{"formula": "gaseous SiHMeCl2", "case": "name: dichloro(methyl)silane", "xc": "r²SCAN-D4//ωB97X-D3(BJ)", "remark": "not checked against measurements; the ion is at best metastable", "anion vertical electron detachment energy (VEDE) [eV]": 2.39}
{"formula": "amorphous GaZnO_x (Ga/Zn = 1/2)", "case": "H atom (neighbours Zn at 1.66 Å (which has 3 O), Zn at 1.70 Å (3 O); nearest O at 2.62 and 2.67 Å) at an O vacancy holding one H (charge 0; as H on metal; the missing O was bonded to 4 Zn; nearest metals Zn at 1.7 Å, Zn at 2.0 Å, Zn at 2.3 Å, Zn at 2.7 Å and Zn at 3.2 Å)", "xc": "LAK on r²SCAN geometries", "remark": "a learned potential made the glass; it may ionize in a larger cell; this form is never the stable one in HSE06", "s-channel spin population in the atom's projector augmented-wave sphere [electrons]": 0.001}
{"formula": "Co", "sg": "P63/mmc", "case": "Co vacancy at the prismatic ⟨a⟩ edge dislocation, Burgers vector 1/3⟨11-20⟩, line along [0001], glide plane (1-100), one defect per 8.2 Å of line", "xc": "r²SCAN on RPBE geometries", "remark": "this method missed its lab check in other metals; this method wrongly puts fcc cobalt below hcp", "Eb to the dislocation, positive if attractive [eV]": 1.10}
{"formula": "β-Si3N4(0001) surface terminated with 6.0 OH nm⁻² and 6.0 NH nm⁻²", "case": "reaction O-H* + Mo(C6H6)2 → O-Mo(C6H6)(C6H6·H)*, 1.50 nm² periodic slab model", "xc": "r²SCAN+rVV10", "remark": "the slab has a lower form", "dTS(H–C) of the bond formed in the reaction [Å]": 1.13, "dTS(Mo–O) of the bond formed in the reaction [Å]": 3.09, "O–H separation at the saddle point for the bond that breaks [Å]": 1.88, "lower bound on the imaginary frequency of the transition state [cm⁻¹]": 195, "zero-point energy of the transition state less that of the separated reactants [eV]": 0.01}
{"formula": "amorphous InZnO_x (In/Zn = 1/5)", "case": "In atom (bonded to 5 O; 2.62 Å from the defect) at an O vacancy holding two H (charge +2; as one H on metal and a hydroxyl; the missing O was bonded to 1 In and 3 Zn; nearest metals Zn at 1.9 Å, Zn at 2.2 Å, In at 2.3 Å, Zn at 2.8 Å and Zn at 3.1 Å)", "xc": "HSE06 on r²SCAN geometries", "remark": "such values missed their lab check, which had only other elements; a learned potential made the glass", "¹¹⁵In NQCC (C_Q) [MHz]": 210}
{"formula": "1st TS of Ge-O scission in GeO2 wet etching (etchant HCl, water solvent, cluster model Ge(OGeH3)(OH)2-OGeH3)", "case": "3 further explicit waters, etchant at 1 mol/L, its parts already together, associative path; at this point: Ge-Cl forms and H transfer", "xc": "B3LYP-D4/C-PCM", "Ge–O distance to the leaving group [Å]": 1.871, "imag. freq. (abs. value) [cm⁻¹]": 422, "interatomic distance r(Ge-Cl) for the developing bond [Å]": 2.486, "∠(incoming group···central atom–leaving group) [degrees]": 176}
{"formula": "the gas-phase reaction Sb(SiMe3)3 + H2O → Sb(SiMe3)2(OH) + SiHMe3", "xc": "PBE0-D3(BJ)", "remark": "not checked against measurements; the barrier from the reactants' complex may be much higher", "HTS − ΣH(separated reactants) at 298 K, one step [kJ/mol]": 217.7, "activation entropy ΔS‡ at 298 K and 1 bar, elementary step, referenced to the isolated reactants [J/(mol K)]": -133}
{"formula": "clean Ir(111)", "case": "C atom (in C3H9Si; bonded to 3 H and Si; one of 3 alike) of reacted SiHMe3 (split into C3H9Si (on Ir) and H (on Ir)), at a coverage of 0.98/nm²", "xc": "r²SCAN on r²SCAN+rVV10 geometries", "remark": "other products may be lower", "initial-state Bader charge of C (no core hole) [e]": -0.73, "final-state Bader charge of C, including the core-hole charge [e]": -1.40, "Bader electrons gained by the adsorbate upon core-hole creation (overestimates the charge transfer)": 0.48, "CLS_max − CLS_min for C 1s over like atoms (initial state) [eV]": 0.08}
{"formula": "gas-phase dissociative ionization e⁻ + Rh(acac)(chd) → Rh(chd)⁺ + acac + 2 e⁻", "case": "acac: acetylacetonato, chd: 1,3-cyclohexadiene", "xc": "PBE0-D3(BJ)//ωB97X-D3(BJ)", "remark": "not checked against measurements", "0 K thermochemical threshold energy [eV]": 10.22}
{"formula": "clean W(110)", "case": "reaction Mo(C6H6)2 → Mo(C6H6)* + C6H6* at a full inhibitor layer of acetylacetone (enol) (bound by Hacac → C5H7O2* + ½ H2; 2.7 per nm²), supercell area 1.48 nm², p_gas = 10 Pa", "xc": "transition-state theory on r²SCAN+rVV10", "remark": "not checked against measurements; a structure isn't fully relaxed; from a constrained structure, not a true saddle; the inhibitors move aside, over an unknown barrier; with estimated vibrations", "lg(A/s⁻¹) for the forward reaction of the adsorbed reactant, T = 250 °C": 11.0, "log10(k/s⁻¹) from the adsorbed state at 250 °C": -44.2}
{"formula": "low-density amorphous structure of InGaZnO4 at 4.75 grams per cubic centimetre", "case": "In atom (bonded to 5 O; 3.73 Å from the defect) at interstitial H (charge -1; as H on metal; nearest metals Ga at 1.5 Å, In at 3.0 Å, Ga at 3.2 Å, Ga at 3.4 Å and Ga at 3.5 Å)", "xc": "r2SCAN", "remark": "such values missed their lab check, which had only other elements; a learned potential made the glass; usually not the lowest form at this charge", "¹¹⁵In NQCC (C_Q) [MHz]": 243, "quadrupolar asymmetry parameter ηQ": 0.79}
{"formula": "bare (001) surface of monoclinic HfO2", "case": "Cl atom (bonded to Mo, and to Hf of the surface) of intact adsorbed MoO2Cl2, at a coverage of 0.95/nm²", "xc": "HSE06 ΔSCF on r²SCAN+rVV10 geometries", "remark": "its lab check passed, but had no case like this; the surface is metastable, as it has a lower form; partly dissociated, with a bond stretched by over 18%; at best metastable, as a reacted form is lower; a bond of the surface opens", "chlorine 2p3/2 ionisation energy referred to the adsorbate-free surface's vacuum level after calibration against a single measured line [eV]": 203.85}
{"formula": "amorphous In-Ga-Zn oxide (In:Ga:Zn = 4:2:3)", "case": "O atom (bonded to 2 In, 1 Ga and 1 Zn; 2.88 Å from the defect) at an O vacancy holding one H (charge +1; as H on metal; the missing O was bonded to 1 In, 1 Ga and 1 Zn; nearest metals Ga at 1.8 Å, In at 2.1 Å, Zn at 2.4 Å, In at 3.2 Å and Zn at 3.3 Å)", "xc": "r2SCAN", "remark": "such values missed their lab check; a learned potential made the glass", "¹⁷O QCC (C_Q) [MHz]": 2.49, "quadrupolar asymmetry parameter ηQ": 0.22}
{"formula": "BaPdGe3", "sg": "I4mm, tetragonal", "xc": "r2SCAN", "a [Å]": 4.579, "cell length c [Å]": 10.396, "experiment": "a = 4.551 Å (single crystal, single-crystal X-ray diffraction)"}
{"formula": "C2H6* dissociation to 2 CH3* on the Si termination of NbSi2(10-12)", "xc": "r²SCAN+rVV10//rev-vdW-DF2", "remark": "not checked against measurements", "reaction energy for separately adsorbed reactants and products [eV]": -0.93}
{"formula": "dissociative electron attachment to gas-phase MoCl5(SH) yielding MoCl4(SH)⁻ + Cl", "xc": "r²SCAN-D4//ωB97X-D3(BJ)", "remark": "not checked against measurements", "0 K thermochemical threshold energy [eV]": -2.31}
{"formula": "LuNi2Si2", "sg": "I4/mmm", "case": "r2SCAN structure", "xc": "PBEsol", "G/A (ballistic) across (001) [×10¹⁵ S/m²]": 0.884, "G/A (ballistic) across (100) [×10¹⁵ S/m²]": 0.705, "G/A (ballistic) across (110) [×10¹⁵ S/m²]": 0.671, "G/A (ballistic) across (101) [×10¹⁵ S/m²]": 0.749, "G/A (ballistic) across (111) [×10¹⁵ S/m²]": 0.701}
{"formula": "a-HfO2/a-SiO2 stack", "case": "Si atom (bonded to 3 O at 1.63 to 1.71 Å and 1 Ti at 2.67 Å; bonded to the added Ti; 1.3 Å into the amorphous SiO2 from the interface) at Ti on Hf's site (charge -3; spin moment 1 μB; at the interface) in a stack", "xc": "PBEsol ΔSCF on HSE06 geometries", "remark": "atoms' shifts narrowly missed their lab check; one small model of the interface; includes a wider rearrangement of the stack; atoms move off their sites; the frozen core made Si's shifts 12% too large in test molecules", "contribution of initial-state effects to the silicon 2p XPS shift compared with the same atom without the defect [eV]": -1.20, "ΔEB^final(Si 2p), screening term only, vs. the same atom without the defect [eV]": -0.45}
{"formula": "La2Zn17", "sg": "R-3m, rhombohedral", "case": "geometry optimized at the r²SCAN level", "xc": "HSE06", "⟨vF⟩ [×10⁵ m/s]": 8.15}
{"formula": "dissociation of adsorbed (CH3)2NNH2 into adsorbed CH3N(CH2)NH2 and H on Ru(0001) at an EtCp precoverage of 1.9 nm⁻²", "case": "periodic surface cell of 1.59 square nanometres", "xc": "rev-vdW-DF2", "remark": "this method missed its lab check on clean surfaces' barriers; the clean surface's cell may differ in width", "transition-state energy relative to that on the clean surface, both referenced to the gas phase [eV]": 0.84}
{"formula": "wurtzite AlN doped with La (16.7% of all cation sites), with the dopants restricted to alternating c-planes", "case": "homogeneous ferroelectric switching via the layered hexagonal (h-BN-like) state, Al40La8N48 supercell, zero external stress", "xc": "r²SCAN+rVV10", "remark": "not checked against measurements", "energy barrier to polarisation reversal, ΔEb [meV per formula unit]": 317.1, "ΔE between final and initial polarization states, E_final − E_initial, with dopants kept on their original sites [meV per formula unit]": 0.0, "half of the polarisation reversal 2P_s along the c-axis [μC/cm2]": 122.2}
{"formula": "gas-phase dissociation AuCl(CNMe)⁺ → Au(CNMe)⁺ + Cl", "case": "CNMe: methyl isocyanide", "xc": "ωB97M-V//ωB97X-D3(BJ)", "remark": "not checked against measurements", "E_diss at 0 K [eV]": 1.71}
{"formula": "OH-terminated a-WO3 (4.1 OH/nm²) as a model for tungsten native oxide", "case": "reaction Ru(tmm)(CO)3 → Ru(tmm)(CO)2* + CO (Ru(tmm)(CO)3 = tricarbonyl(trimethylenemethane)ruthenium) at a full inhibitor layer of (dimethylamino)trimethylsilane (bound by SiMe3(NMe2) + H* → SiC3H9* + C2H7N; 2.7 per nm²), less one molecule per cell,, 1.46 nm² periodic slab model", "xc": "HSE06-D3(BJ)//r²SCAN+rVV10", "remark": "not checked against measurements; one patch of a glass that a learned potential made", "reaction energy from the separated reactants to the adsorbed products [eV]": 0.63, "net reaction energy with reactants and products at infinite separation [eV]": 0.79}
{"formula": "gaseous ZrF4(thf)", "case": "name: tetrafluoro(tetrahydrofuran)zirconium", "xc": "r²SCAN-D4//ωB97X-D3(BJ)", "remark": "not checked against measurements", "vertical ionisation energy (VIE) [eV]": 10.58, "ionization energy (adiabatic, cation in loosely held pieces) [eV]": 9.61}